Computed values

hexagonal InGaO3, Ta-for-Ga substitution, 1 in 6
functional: HSE06
remark: doubtful: the cell isn't fully relaxed
calculated max. energy gap near E_F: 2.717 eV
calculated E_gap (HOMO-LUMO): 0.000 eV
M_tot per cell: 1 μB
max. atomic spin moment m_s: 0.321 μB
lab value: undoped InGaO3 (β-Ga2O3 type, C2/m): band gap 3.3 eV (approximate)

cubic MgTiIrAl in F-43m, Tl-for-Al substitution, 25% Tl
functional: LAK
calculated max. energy gap near E_F: 1.033 eV
calculated E_gap (HOMO-LUMO): 1.033 eV

orthorhombic ordered AuBr0.5I0.5 in Cmme, Co-for-Au substitution (6-fold site), 1 in 16
functional: LDA
remark: doubtful
calculated max. energy gap near E_F: 0.387 eV

MgCdSn4O6 in Cm, neutral Sn vacancy (site 4 of 4), 36-atom cell
functional: HSE06+D3(BJ)
remark: doubtful
calculated max. energy gap near E_F: 1.219 eV

trigonal RbMgIrCl6 in P312, neutral F in an interstitial position, 27-atom cell
functional: HSE06
remark: doubtful: the run may have ended in a false, metastable or unconverged electronic or spin state
calculated max. energy gap near E_F: 2.394 eV
calculated E_gap (HOMO-LUMO): 0.192 eV
max. atomic spin moment m_s: 0.592 μB

orthorhombic MgHOF in Pnma
functional: DD-RSH-CAM
calculated max. energy gap near E_F: 10.14 eV
calculated E_gap (HOMO-LUMO): 10.14 eV

K6CuSi2O8 in P-1, F substituting for O (site 4 of 4), 1 in 16
functional: r²SCAN+D4
calculated max. energy gap near E_F: 1.082 eV
calculated E_gap (HOMO-LUMO): 1.082 eV

RhPoBr, neutral Rh vacancy in a sheet, 36-atom cell
functional: HSE06
calculated max. energy gap near E_F: 1.174 eV
calculated E_gap (HOMO-LUMO): 1.174 eV
M_tot per cell: 1 μB
max. atomic spin moment m_s: 0.374 μB

Cs2KCrBr6 in Fm-3m
functional: r2SCAN
calculated max. energy gap near E_F: 2.165 eV
calculated E_gap (HOMO-LUMO): 2.165 eV

monoclinic WAlO4 in C2/m, Se-for-W substitution, 1 in 6
functional: HSEsol
calculated max. energy gap near E_F: 2.398 eV
calculated E_gap (HOMO-LUMO): 2.398 eV

monoclinic Cu2CdSnSe3Te in Cm
functional: CAM-B3LYP
remark: doubtful
calculated max. energy gap near E_F: 3.016 eV

Ag3P11 in Cm
functional: r2SCAN
calculated max. energy gap near E_F: 0.964 eV
calculated E_gap (HOMO-LUMO): 0.964 eV

triclinic Ga7N2P3As2 in P1, S-for-N substitution (site 2 of 2), 1 in 4
functional: r2SCAN
calculated max. energy gap near E_F: 0.548 eV
calculated E_gap (HOMO-LUMO): 0.000 eV

tetragonal BeAg2GeS4 in I-4, Se-for-S substitution, 3.12% Se
functional: TPSSh
calculated max. energy gap near E_F: 2.395 eV
calculated E_gap (HOMO-LUMO): 2.395 eV

orthorhombic Ag3PSe4 in Pmn2_1, Sn-for-Ag substitution (site 1 of 2), 8.33% Sn
functional: HSE06
calculated max. energy gap near E_F: 0.611 eV
calculated E_gap (HOMO-LUMO): 0.000 eV

orthorhombic SiSe2 in Ibam, Bi substituting for Si, 1 in 16
functional: PBEsol+D3(BJ)
calculated max. energy gap near E_F: 1.640 eV
calculated E_gap (HOMO-LUMO): 0.000 eV
lab value: undoped SiSe2 (phase not stated): band gap 2.4 eV

rhombohedral ordered In0.2Al0.8P0.8As0.2 in R3m, neutral In-on-Al antisite defect (site 2 of 4), 40-atom cell
functional: HSE06
calculated max. energy gap near E_F: 1.935 eV
calculated E_gap (HOMO-LUMO): 1.935 eV

hexagonal ordered RbAgSe0.5Te0.5 in P-6m2, Cu-for-Ag substitution (next to 3 Te), 1 in 8
functional: HSE06
calculated max. energy gap near E_F: 0.810 eV
calculated E_gap (HOMO-LUMO): 0.810 eV

4H-germanium in P6_3/mmc, substitutional Cl dopant (site 2 of 2), 1 in 72
functional: HSE06
remark: doubtful
calculated max. energy gap near E_F: 0.543 eV
calculated E_gap (HOMO-LUMO): 0.000 eV

MgB7 in Imma
functional: GW (G0W0 from r²SCAN)
calculated max. energy gap near E_F: 2.101 eV
calculated E_gap (HOMO-LUMO): 2.101 eV
lab value: band gap 1.9 eV (single crystal, UV-vis spectroscopy)

triclinic RaGa2SiSe6 in P1
functional: PBEsol
calculated max. energy gap near E_F: 2.129 eV
calculated E_gap (HOMO-LUMO): 2.129 eV

orthorhombic aluminum tetraoxycarbide in Cmc2_1, Pt-for-Al substitution (site 1 of 3), 1 in 24
functional: evGW@r²SCAN
remark: doubtful
calculated max. energy gap near E_F: 3.131 eV

cubic aluminum arsenide, Pb-for-Al substitution, 1 in 27
functional: DD-RSH-CAM
remark: doubtful: the k-mesh, or the interpolation on it, may be too coarse
calculated max. energy gap near E_F: 0.887 eV
M_tot per cell: 1 μB
max. atomic spin moment m_s: 0.145 μB
lab value: undoped AlAs (cubic, F-43m): band gap 2.16 eV (indirect)

monoclinic Ba2ZnSi2O7 in C2/c, Rb-for-Ba substitution, 12.5% Rb
functional: r²SCAN+rVV10
calculated max. energy gap near E_F: 4.685 eV
calculated E_gap (HOMO-LUMO): 0.000 eV